Calculations on monoclinic Ge1 Si2 in C2/c with mBJ (remark: doubtful) yield a mean electron mass of 0.32 m_e.
With HSE06@PBE, we obtain for silicon (Si) (at 8 gigapascals) a calculated smallest direct gap of 3.324 eV. When Si (Fd-3m) at ambient pressure is measured, the smallest direct gap is 3.37 eV (0 K, at Gamma point).
Calculations on Sn2SSe3 in P3m1 (-0.75% biaxial strain in the (0001) plane) with PBE+D3(BJ) yield a strain normal to the (0001) plane of 0.780 %.
Calculations on orthorhombic C4 Er1 Hf1 in Pmmm (+1.5% (010) biaxial strain) with PET-OMat-S (machine-learned potential) yield an energy relative to the unstrained cell of 6.399 meV/atom and a mean in-plane stress, positive in tension of 6.508 GPa.
Calculations on monoclinic Hg4 S1 Se2 Te1 in Cm with PET-OMAD-S (machine-learned potential) yield an energy of formation of -0.17 eV/atom.
With DFT (PBE), we obtain for orthorhombic La1 Li1 P2 Pb1 in Pmmm a volume of 22.6 Å³/atom.
Calculations on orthorhombic tridymite (SiO2) in C2221 (+2.4% uniaxial strain along [100]) with DFT (PBE) yield a calculated smallest direct gap of 5.476 eV. Measurements on unstrained SiO2 (P42/mnm) find an optical gap of 8.75 eV (single crystal, 290 K, optical absorption threshold).
With TPSS, we obtain for rocksalt hafnium nitride a density of states within about 0.2 eV of the Fermi level of 0.307 states/eV per atom and a mean Fermi velocity of 10.78 10⁵ m/s.
Calculations on TaNb3As2Sb2 in Cm with MACE-MPA-0 (machine-learned potential) yield a bulk modulus of 160 GPa.
With DFT (LDA), we obtain for cubic C4 Si3 Sn1 in P-43m a lattice constant a of 4.492 Å, a density of 4.599 g/cm³, a mean distance to the nearest neighbour of 1.925 Å, a shortest distance from Si to its first shell of neighbours of 1.902 Å and a longest distance from Si to its first shell of neighbours of 1.902 Å.
With DFT (PBEsol), we obtain for a nanosheet of Mo1 S4 W1 (uniaxially strained by -0.75% along a shortest lattice vector) an ionization energy of 5.85 eV.
Calculations on orthorhombic Ba2 In1 Se5 Y1 in Cmc21 with DFT (PBEsol) yield a hole mass (harmonic mean over directions) of 0.436 m_e.
Calculations on orthorhombic germanium (Ge) in Cmcm with DFT (PBEsol) yield a volume of 24.6 Å³/atom. In experiments on Ge (Fd-3m), the volume is 22.63 Å³/atom (diffraction).
With DFT (r2SCAN), we obtain for trigonal Al1 In1 N2 in P3m1 (uniaxial strain ∥ [0001]: +0.75%) a calculated smallest direct gap of 1.310 eV. In experiments on Al0.5In0.5N (alloy, wurtzite, P63mc), the optical gap is 2.56 eV (film, sputtered on sapphire, degenerate n-type 10^20-10^21 cm-3, Burstein-Moss shifted).
Calculations on cubic Co1 Ni2 Pd1 in F-43m with PET-OMat-S (machine-learned potential) yield an elastic constant C11 of 122.6 GPa, an elastic constant C12 of 201.2 GPa and an elastic constant C44 of 101.6 GPa.
Calculations on Hf6CoBi2 in P-62m (+3% biaxial strain in the (0001) plane) with DFT (PBE) (remark: doubtful) yield a longest distance from Hf to its first shell of neighbours of 3.545 Å.
With DFT (r2SCAN), we obtain for orthorhombic Al1 As1 Ti1 in Fdd2 (+2.4% (001) biaxial strain) a volume of 16.4 Å³/atom.
Calculations on tetragonal calcium titanate in I4/mcm (uniaxial strain ∥ [110]: -1%) with PET-OMAD-S (machine-learned potential) yield an energy relative to the unstrained cell of 0.961 meV/atom and a uniaxial stress, positive in tension of -2.825 GPa.
Calculations on hexagonal Nb3 S8 Ta1 in P-6m2 with PBE+D3(BJ) yield a volume of 18.8 Å³/atom.
With PET-OMAD-S (machine-learned potential), we obtain for ilmenite sodium antimonate in R-3 (+2.4% (0001) biaxial strain) an energy relative to the unstrained cell of 12.53 meV/atom and a mean in-plane stress, positive in tension of 6.160 GPa.
Calculations on CsCu2Br3 in Cmcm (+1% uniaxial strain along [010]) with DFT (PBEsol) yield a volume of 28.2 Å³/atom. In the lab, unstrained CsCu2Br3 (Cmcm) shows a volume of 29.52 Å³/atom (diffraction).
Calculations on rhombohedral Ba1 Cd1 Cl2 F2 in R-3m with PET-MAD-S 1.6 (machine-learned potential) yield a volume of 22.6 Å³/atom.
With PET-OMat-S (machine-learned potential), we obtain for orthorhombic Cu2 Mn1 Sn1 in Cmcm (-2.25% (100) biaxial strain, out-of-plane dimension fixed) an energy relative to the unstrained cell of 11.46 meV/atom and a mean in-plane stress, positive in tension of -5.756 GPa.
Calculations on orthorhombic O4 Ti1 V1 in Cmmm (+2.4% (100) biaxial strain, out-of-plane dimension fixed) with DFT (PBEsol) yield a mean distance to the nearest neighbour of 1.946 Å, a shortest distance from V to its first shell of neighbours of 1.946 Å and a longest distance from V to its first shell of neighbours of 1.948 Å.
With PET-OMat-S+D3(BJ) (machine-learned potential), we obtain for monoclinic Ga5 In1 P6 in Cm a shear modulus (Hill average) of 44.56 GPa, a Young's modulus (Hill average) of 112.3 GPa, a Poisson's ratio (Hill average) of 0.260, a Vickers hardness (empirical estimate) of 6.728 GPa, a longitudinal speed of sound in a polycrystal of 5.671 km/s and a transverse speed of sound in a polycrystal of 3.230 km/s.
Calculations on tetragonal Mg1 Se2 Zn1 in P-4m2 (+1% (100) biaxial strain, out-of-plane dimension fixed) with PET-MAD-S 1.6 (machine-learned potential) yield a lowest optical phonon at the zone centre (negative if imaginary) of 80.37 cm⁻¹.
With PET-OMAD-S (machine-learned potential), we obtain for AlCu in P4/mmm a volume of 13.0 Å³/atom. Experimentally, AlCu (C2/m) has a volume of 14.03 Å³/atom (diffraction).
With DFT (PBEsol), we obtain for orthorhombic Mo1 Si4 W1 in Cmme a volume of 13.3 Å³/atom.
Calculations on cubic Fe1 O6 Pb2 Ta1 in Fm-3m with DFT (PBE) (remark: not the ground state) yield a net moment of 0.50 μB/atom.
With DFT (LDA), we obtain for hexagonal Mg1 Zn1 in P-6m2 (+0.75% (0001) biaxial strain) a lowest optical phonon at the zone centre (negative if imaginary) of 143.7 cm⁻¹.
Calculations on monoclinic Cd1 Pb4 Se3 Te2 in Cm with DFT (PBE) (remark: without LO-TO splitting) yield a top optical phonon of 136 cm-1.
Calculations on orthorhombic vanadium dioxide (VO2) in Pnma with DFT (PBEsol) yield a lattice constant a of 5.867 Å, a lattice constant b of 3.794 Å, a lattice constant c of 8.400 Å, a density of 2.946 g/cm³, a mean distance to the nearest neighbour of 1.790 Å and a shortest distance from V to its first shell of neighbours of 1.754 Å. As measured, VO2 (P21/c) has a density of 4.65 g/cm³ (specific gravity).